Calculated properties

| Crystal | Space group | System | Method | Result | measured |
|---|---|---|---|---|---|
| chromium oxybromide (CrOBr) | - | isolated sheet | PBE | unit cell dimension a 3.309 Å; lattice constant b 3.884 Å; mean nearest-neighbour distance 2.157 Å; geometric thickness (center to center of the outermost atoms) 5.386 Å; average distance between Cr and its 4 nearest neighbours 2.028 Å | - |
| Ti2Pd3 | Cmcm, orthorhombic | - | r2SCAN | unit cell dimension a 14.30 Å; lattice constant b 4.696 Å; c-axis length 4.604 Å | a = 14.33, b = 4.64, c = 4.61 Å (diffraction, on the paper's own axes) |
| WMoSe4 | - | point defect P_Se (next to 2 Mo and 1 W) in a sheet, sublattice concentration 1/24 | PBEsol | unit cell dimension a 3.263 Å; lattice constant b 5.653 Å; geometric thickness (center to center of the outermost atoms) 3.412 Å; mean dopant–neighbour distance over the 3 closest atoms 2.439 Å; relative change in area per atom -0.398 % | - |
| MgZn2S3 | P3m1, trigonal | point defect As_S (site 5 of 6), sublattice concentration 1/24 | PBEsol | unit cell dimension a 3.845 Å; c-axis length 19.14 Å; mean dopant–neighbour distance over the 4 closest atoms 2.492 Å; relative change in mean atomic volume 0.650 % | - |